Y$_{2}$CuZnAs$_{2}$O$_{2}$ (P$\bar{4}$m2) by r2SCAN+rVV10 -> formation energy -2.01 eV/atom
In2TaAsO8 (Cmmm), on the lattice of Ga2TaAsO8 by N12 -> mean electronic relative permittivity 4.471, long-wavelength refractive index (mean over directions) 2.114
Zn$_{2}$GeSiN$_{4}$ (I$\bar{4}$2m) by MVS -> calculated band gap 2.51 eV
double perovskite Sr$_{2}$AlTaO$_{6}$, +1% isotropic strain within the (110) plane by PET-OMat-S+D3(BJ) (machine-learned potential) -> energy relative to the unstrained cell 2.689 meV/atom, mean in-plane stress, positive in tension 3.531 GPa
Fe$_{2}$MnCo$_{5}$Al$_{4}$ (I4/mmm) by DFT-PBEsol -> bulk modulus 187 GPa
GaAlSb$_{2}$ (P$\bar{4}$m2) by DFT (r2SCAN) -> bulk modulus 55 GPa
CrGa$_{2}$S$_{4}$ (P$\bar{3}$m1) by rVV10 -> magnetic moment 0.48 μB/atom
hexagonal FeGe (P6/mmm) by HSEsol -> volume 14.9 Å³/atom [observed: FeGe (P213): volume 12.89 Å³/atom (diffraction)]
MgZn$_{3}$O$_{4}$ (Cmmm), under uniaxial strain of -2.4% in the [100] direction by hybrid DFT (HSE06) -> calculated band gap 3.17 eV [observed: MgZn3O4 (alloy, P63mc): band gap 3.83 eV (film, optical absorption)]
YInO3 (Pnma) by r2SCAN+D3(BJ) -> volume 12.8 Å³/atom [observed: YInO3 (P63cm): volume 13.86 Å³/atom (diffraction)]
InGa$_{4}$P$_{3}$As$_{2}$ (R3m), under uniaxial strain of +1.5% in the [11$\bar{2}$0] direction by GFN1-xTB (tight binding) -> energy relative to the unstrained cell 1.398 meV/atom, uniaxial stress, positive in tension 1.265 GPa
Ba$_{4}$Se$_{3}$Te (Pmmm) by PET-MAD-S 1.6 (machine-learned potential) -> volume 38.3 Å³/atom
Zn$_{3}$GaAlS$_{6}$ (R3m) by PET-OMAD-S+D3(BJ) (machine-learned potential) -> volume 18.5 Å³/atom
Cs2NaInH6 (Fm-3m), at 3 GPa by r2SCAN+D3(BJ)-ATM -> lowest optical phonon at the zone centre (negative if imaginary) 88.29 cm⁻¹, mean electronic relative permittivity 3.825, long-wavelength refractive index (mean over directions) 1.956, birefringence (extraordinary less ordinary index) 0.000
Ag$_{3}$PO$_{4}$ (R3c) by DFT (LDA) -> formation energy -1.19 eV/atom [observed: Ag3PO4 (P-43n): formation enthalpy -988.31 kJ/mol]
Cd2ZnS2Te (I-4m2) by hybrid DFT (HSE06) -> volume 26.4 Å³/atom